[PBEsol+U+SOC] KGdSSe (space group R3m), on the lattice of KLaSSe: largest spin moment on one atom = 6.835 μB, largest orbital moment on one atom, in size = 0.007 μB
[vdW-DF3-opt2] Au₃Ga₃S₃Te₂Se (space group Cm) (remark: doubtful: it includes the strain energy of another functional's geometry): formation energy = -0.2 eV per atom
[DFT-PBEsol] BaMn₂PBi (space group I4mm) (remark: not the ground state): formation energy = -0.4 eV per atom
[MACE-MPA-0 (machine-learned potential)] YZr2Al4 (space group I4/mmm): formation energy = -0.5 eV per atom
[DFT-PBEsol] cubic perovskite lanthanum titanium trioxide: volume = 12 Å³ per atom [measured: volume = 12.05 Å³/atom (diffraction)]
[PET-OMat-S+D3(BJ) (machine-learned potential)] MgCuInTe3 (space group Cm): bulk modulus = 45 GPa
[DFT-r2SCAN] TaWRuNi₅ (space group Amm2): formation energy = -0.2 eV per atom
[DFT (LDA)] Ba₅As₃ (space group P6₃/mcm), (0001)-plane biaxial strain: +4.5%: density of states within about 0.4 eV of the Fermi level = 0.475 states/eV per atom
[mTASK] W₂MoSe₆ (space group P6̄m2): hole mass (harmonic mean over directions) = 0.881 m_e
[MACE-MPA-0 (machine-learned potential)] PtAuSe2 (space group P2/m): shear modulus (Hill average) = 14.14 GPa, Young's modulus (Hill average) = 39.56 GPa, Poisson's ratio (Hill average) = 0.399, longitudinal speed of sound in a polycrystal = 2.929 km/s, transverse speed of sound in a polycrystal = 1.202 km/s, elastic Debye temperature = 141.8 K
[DFT-PBEsol] IrRu₇ (space group Fm3̄m): density of states within about 0.2 eV of the Fermi level = 0.969 states/eV per atom
[HISS] C6H4N2O4 (space group P21/c): calculated band gap = 3.6 eV
[DFT-r2SCAN] Pt₇Al₃ (space group C2/m): formation energy = -0.8 eV per atom
[DFT-r2SCAN] ScVB₂O₆ (space group R3̄): volume = 9 Å³ per atom
[DFT-r2SCAN] Co6Fe3Al2In (space group Immm): calculated band gap = 0.0 eV
[DFT-PBEsol] Ag5Cu3 (space group I4mm), -2% uniaxial strain along [100]: volume = 15 Å³ per atom
[PBEsol+DMFT] Rh₅Ni₄ (space group C2/m): largest lasting moment of a d shell in the paramagnet = 0.229 μB, largest instantaneous moment of a d shell = 1.284 μB, mass enhancement of the quasiparticles = 1.537
[PET-OMAD-S (machine-learned potential)] MgGa₂O₄ (magnesium gallate) (space group Pnma): volume = 10 Å³ per atom
[DFT-r2SCAN] Mn₂Ti₃GaS₈ (space group R3̄m) (remark: not the ground state): net magnetic moment = 0.9 μB per atom
[DFT-PBEsol] Pb2ZnWO6 (space group I4/m), at 12 GPa: volume = 12 Å³ per atom
[PET-OMat-S (machine-learned potential)] Hf₃TiPt₆ (space group Amm2), (001)-plane biaxial strain: -1%: volume = 17 Å³ per atom
[EAM (force field)] ZrNi₅Ag₂ (space group I4/mmm): shear modulus (Hill average) = 37.55 GPa, Young's modulus (Hill average) = 101.3 GPa, elastic constant C11 = 134.9 GPa, elastic constant C12 = 100.1 GPa, elastic constant C13 = 98.03 GPa, elastic constant C33 = 146.8 GPa
[optB86b-vdW] SrScAg₂Ga₂ (space group P3̄m1): volume = 22 Å³ per atom
[mBJ] C7H7ClO4 (space group P-1), at 2 GPa: hole mass (harmonic mean over directions) = 3.106 m_e
[r2SCAN+D3(BJ)] Sn₆H₁₆O₄P₂ (space group P1̄), +1.5% (100) biaxial strain, out-of-plane dimension fixed: mean electron effective mass = 0.58 electron masses
[DFT (LDA)] HfZrMoTiO₈ (space group P222): net magnetic moment = 0.2 μB per atom
[DFT (LDA)] TiS2 (space group Pa-3): transverse speed of sound in a polycrystal = 3.118 km/s, elastic Debye temperature = 406.4 K [measured: TiS2 (P-3m1): Debye temperature = 234 K (calorimetric, from T^3 term, counting one atom per mole, low-temperature heat capacity)]
[MACE-MPA-0 (machine-learned potential)] WOs2Ni (space group P4/mmm): lowest optical phonon at the zone centre (negative if imaginary) = 100.1 cm⁻¹
[DFT-HSE06] RbAg₂AuSe₂ (space group C2/m): volume = 33 Å³ per atom
[DFT-r2SCAN] VZnCd₂ (space group P4/mmm): formation energy = 0.2 eV per atom
[DFT-PBEsol] BaTa₂As₂O₁₁ (space group R3̄m): lowest optical phonon at the zone centre (negative if imaginary) = -72.82 cm⁻¹, mean electronic relative permittivity = 4.005, long-wavelength refractive index (mean over directions) = 2.001, birefringence (extraordinary less ordinary index) = -0.109
[DFT-r2SCAN] Ti₂MnRh₂CoAl₂ (space group P4̄m2): density of states within about 0.2 eV of the Fermi level = 0.210 states/eV per atom